According to GGA-PBEsol, Co1 Pt4 [R$\bar{3}$m, no. 166] (spiral order, spins rotating in 120° steps) has a largest spin moment on one atom of 1.704 μB and a density of states within about 0.4 eV of the Fermi level of 1.544 states/eV per atom. According to r²SCAN, Mg2CrTaN4 [P2/m] (+0.75% uniaxial strain along [100]) has a largest spin moment on one atom of 2.734 μB, an energy relative to the unstrained cell of 0.691 meV/atom and a uniaxial stress, positive in tension of 3.183 GPa. According to PBEsol+U, TiVO4 [Pmc21] has a largest spin moment on one atom of 1.048 μB. According to HSEsol, Ca1 Mn1 O2 [Pmmn, no. 59] (2 GPa) has a largest spin moment on one atom of 4.421 μB. At the GGA-PBE level, Co3 Nb2 Pb1 [P6$_3$/mmc, no. 194] shows a largest spin moment on one atom of 0.000 μB. When Ba2 La1 O6 Ru1 (P-1) is measured, the ordered moment is 1.96 μB (powder, for Ru, neutron diffraction). At the DFT-LDA level, Ba2 La1 O6 Ru1 [P$\bar{1}$, no. 2] shows a largest spin moment on one atom of 1.844 μB. According to TASK, O [P4$_2$/mnm, no. 136] (4.5 GPa) has a largest spin moment on one atom of 0.840 μB. According to HSE, Cu3 O4 Sn1 [Pc, no. 7] has a largest spin moment on one atom of 0.580 μB. When Ca2 Cr1 O6 Sb1 (P21/c) is measured, the ordered moment is 2.564 μB (for Cr, 2 K, neutron powder diffraction). At the GGA-PBEsol level, Ca2 Cr1 O6 Sb1 [C2/m, no. 12] (up-up-down spin configuration) shows a largest spin moment on one atom of 2.700 μB and an energy relative to the parallel start of 10.90 meV per Cr atom. At the r2SCAN+rVV10 level, Ag4Fe2Sn2Se7S [Pm] shows a largest spin moment on one atom of 3.384 μB. According to PBEsol+SOC, Fe3 Ga1 Zn2 [P4/mmm, no. 123] has a largest spin moment on one atom of 2.238 μB and a largest orbital moment on one atom, in size of 0.088 μB. According to GGA-PBEsol, Co1 Ti1 [Pm$\bar{3}$m, no. 221] (-3.6% axial strain along [111] at fixed cross-section) (remark: doubtful) has a largest spin moment on one atom of 0.594 μB and an energy relative to the unstrained cell of 16.56 meV/atom. According to HSE, SrMnSn [P4/nmm] (at 1.5 GPa) has a largest spin moment on one atom of 4.307 μB. According to r2SCAN+SOC, Al1 Mn1 S1 Sb1 [R3m, no. 160] (remark: not the ground state) has a largest spin moment on one atom of 4.449 μB and a largest orbital moment on one atom, in size of 0.002 μB. At the HSE level, CuCrO4 [Cmcm] (+0.8% uniaxial strain along [100]) shows a largest spin moment on one atom of 0.779 μB. At the DFT-LDA level, CmS$_2$ [P2$_1$/m, no. 11] shows a largest spin moment on one atom of 6.607 μB. At the r2SCAN+rVV10 level, C$_{12}$H$_{36}$Cl$_{12}$O$_6$S$_6$Tc$_3$ [P$\bar{1}$, no. 2] shows a largest spin moment on one atom of 2.239 μB. According to PBEsol+U, Hf2 O6 U1 [C2/m, no. 12] has a largest spin moment on one atom of 2.031 μB. According to HSEsol, B2 Ba2 Co1 O6 [R$\bar{3}$m, no. 166] has a largest spin moment on one atom of 2.731 μB. At the LDA+U level, CrFCl2 [Immm] (+2% biaxial strain in the (001) plane) shows a largest spin moment on one atom of 2.557 μB. When unstrained Ba2 Fe3 O8 Y1 (P4/mmm) is measured, the ordered moment is 3.8 μB (for Fe, 10 K, neutron diffraction). At the HSE level, Ba2 Fe3 O8 Y1 [P4/mmm, no. 123] (under biaxial strain of -0.75% in the (100) plane) shows a largest spin moment on one atom of 4.253 μB. At the HSE level, Ni2 S6 V1 [C2/m, no. 12] shows a largest spin moment on one atom of 1.038 μB. According to LC-ωPBE, CuAs2O6 [P-1] has a largest spin moment on one atom of 0.698 μB. Experiment gives Fe2 La2 O3 S2 (anti-Sr2MnO2Mn2Sb2 type, tetragonal, I4/mmm) an ordered moment of 3.3 μB (for Fe, 1.8 K, neutron powder diffraction). At the r²SCAN level, Fe2 La2 O3 S2 [I4/mmm, no. 139] (collinear AFM, moments changing sign from one (101) plane to the next) shows a largest spin moment on one atom of 3.215 μB. At the HSE level, CsRbMgCrH6 [P3m1] (spins alternating (10-11) planes) shows a largest spin moment on one atom of 1.993 μB. According to HSE, Ga1 Li1 Mn2 O6 [R3, no. 146] (FM ordering) has a largest spin moment on one atom of 3.010 μB. At the r²SCAN level, Mo1 S4 Tl4 [P$\bar{4}$3m, no. 215] (remark: doubtful) shows a largest spin moment on one atom of 1.398 μB. Experimentally, ZnV2O4 (I41/amd) at ambient pressure has an ordered moment of 0.65 μB (for V, 1.8 K, neutron powder diffraction). At the HSE level, tetragonal ZnV$_2$O$_4$ (6 GPa) shows a largest spin moment on one atom of 1.810 μB. At the GGA-PBEsol level, Cu1 O8 P2 Zn2 [P$\bar{1}$, no. 2] (under biaxial strain of -1.2% in the (100) plane) shows a largest spin moment on one atom of 0.617 μB, an energy relative to the unstrained cell of 1.793 meV/atom and a mean in-plane stress, positive in tension of -1.841 GPa. According to LDA+U, Fe1 La2 Li1 O6 [R$\bar{3}$, no. 148] (+1.5% axial strain along [0001] at fixed cross-section) (remark: not the ground state) has a largest spin moment on one atom of 2.539 μB, an energy relative to the unstrained cell of 2.159 meV/atom and a uniaxial stress, positive in tension of 4.213 GPa. Experimentally, K2MnF4 (phase not stated) has an ordered moment of 4.54 μB (for Mn, 4.2 K, neutron diffraction). At the mBJ level, K2MnF4 [Fmmm] shows a largest spin moment on one atom of 4.621 μB. At the GGA-PBEsol level, Au1 Sb2 U1 [P4/nmm, no. 129] (under biaxial strain of +1% in the (001) plane) (remark: doubtful: the result may have an error that comes from the set-up or the analysis) shows a largest spin moment on one atom of 2.142 μB.